Calculations on BaCN₂ (Pnnm, orthorhombic) with r2SCAN+rVV10 yield a volume of 19.1 Å³/atom.
With r²SCAN, we obtain for Ca₃La(BO₃)₃ (Ama2, orthorhombic) a volume of 12.8 Å³/atom.
Calculations on LiBi₆Te₂ (P3̄m1, trigonal) with GGA-PBEsol yield a volume of 30.8 Å³/atom.
In the lab, KZnSb (P63/mmc) shows a volume of 31.24 Å³/atom (diffraction). With HSE, we obtain for KZnSb (P6₃/mmc, hexagonal) a volume of 31.7 Å³/atom.